Formula  Symmetry  System  Method  Remark  Result  expt.
Ga2B4As3Sb3  P3m1  As_B[0] center (site 2 of 4), 36-atom simulation cell  r2SCANh  -  largest spin moment on one atom 0.000 μB  -
Ba3TiFe2O9  P-3m1  -  LDA+U  doubtful: the moment doesn't fit the electron count, so bands are partly filled on this k-mesh  calculated gap between filled and empty levels 0.000 eV  -
Zn3Al2O6  R3m  neutral Zn vacancy (site 1 of 3), 44-atom cell, from the pure elements  MACE-MPA-0 (machine-learned potential)  -  formation energy 4.69 eV  -
fergusonite GdTaO4  C2/c  Cl_O center (4-fold site), site fraction 1/16  PBEsol  -  lattice constant a 7.000 Å; lattice constant b 11.22 Å; lattice constant c 5.117 Å; mean distance from the doped site to its nearest neighbour 2.428 Å; change in volume per atom 5.691 %  -
Mg2Pt5Au  Pbam  Mg_Pt[0] center (site 2 of 3), vs. pure elements, 32 atoms/cell  r²SCAN  -  formation energy -0.90 eV  -
SnGe2Si3N8  R-3m  As_N center (next to 1 Ge and 3 Si), site fraction 1/16  N12-SX  -  calculated widest gap near the Fermi level 1.113 eV; calculated gap between filled and empty levels 1.113 eV  -
CuAsF5  C2/c  freestanding sheet, number of layers: 2  LDA  not the ground state  largest spin moment on one atom 0.000 μB  -
CV2  P-3m1  Sn_V center, 8.33% Sn doping  r²SCAN  doubtful: the average over energy may be far from the value at the Fermi level itself, and can even change the other way  density of states within about 0.4 eV of the Fermi level 0.539 states/eV per atom  -
(11-20) KNaCd2Sb2 surface  P-3m1  9.6 Å thick layer  HSE06  -  calculated smallest direct gap 1.145 eV  -
(001) Ba2NiO4 surface  I4/mmm  6.4 Å thick layer  HISS  -  work function 4.46 eV  -
(100) Pd2GeSi surface  P2_1  14.8 Å thick layer  BLYP  -  density of states within about 0.2 eV of the Fermi level 0.339 states/eV per atom  -
Sn2CdTeS2  Cmcm  -  LDA  doubtful: the cell and its end members may not have kept one structure  energy of mixing from Sn2CdS3 and Sn2CdTe3 in the I4/mmm structure 75.99 meV/atom  -
VB  I4_1/amd  -  PBEsol  -  volume 8.8 Å³/atom  VB (Cmcm): volume 9.16 Å³/atom (295 K, diffraction)
HfZrRuRh  F-43m  -  r²SCAN  -  formation energy -0.80 eV/atom  -
(001) SnS surface  P4/nmm  11.5 Å thick layer  HISS+SOC  -  electron affinity 3.29 eV  SnS (Pnma): electron affinity 3.65 eV (single crystal, 300 K, XPS and IPES)
Ag5CuAl4  Pm  Au_Ag center (site 4 of 5), site fraction 1/20  HSE06  -  density of states within about 0.4 eV of the Fermi level 0.231 states/eV per atom  -
Mg3Y3AgZn2  P-62m  -  r²SCAN  -  calculated band gap 0.00 eV  -
In7AlPSb7  Pm  Hg_In center (site 6 of 7), 14.3% Hg doping  PBEsol  -  lattice constant a 6.636 Å; lattice constant b 5.617 Å; lattice constant c 10.91 Å; mean distance from the doped site to its 10 nearest neighbours 3.302 Å; change in volume per atom -0.530 %  -
Ti3MoNi2  P4/mmm  -  PBEsol  without LO-TO splitting  highest zone-center phonon frequency 293 cm-1  -
(100) In5P3Sb2 surface  C2  14.5 Å thick layer  PBEsol  -  surface energy 0.71 J/m2  -
AgHgSBr  Pmma  Au_Hg center (site 1 of 2), 12.5% Au doping  r²SCAN  -  calculated widest gap near the Fermi level 1.503 eV; calculated gap between filled and empty levels 0.000 eV  -
Sr2Au4CuSi3  P-4m2  Cu_Au[0] center (site 1 of 3), 30-atom simulation cell  MS0  -  density of states within about 0.4 eV of the Fermi level 0.344 states/eV per atom  -
Nb6Mo5Al  C2/m  V_Mo[0] center (site 2 of 3), vs. pure elements, 24 atoms/cell  PET-MAD-S 1.6 (machine-learned potential)  -  formation energy 2.62 eV  -
(101) TiRu5Si4 surface  P4/mmm  11.5 Å thick layer  r²SCAN  -  calculated band gap 0.00 eV  -